Computed values

Formula, Symmetry, Functional, Result, experimental value
K3SbS4, I-43m, r²SCAN, D_calc 2.62 g/cc; energy relative to the most stable decomposition products 7 meV/atom; crystal binding energy relative to isolated atoms 3.18 eV per atom, -
BaAuSb, "P6_3/mmc, #194", r²SCAN, volume 31.3 Å^3/atom, volume = 30.23 Å³/atom (diffraction)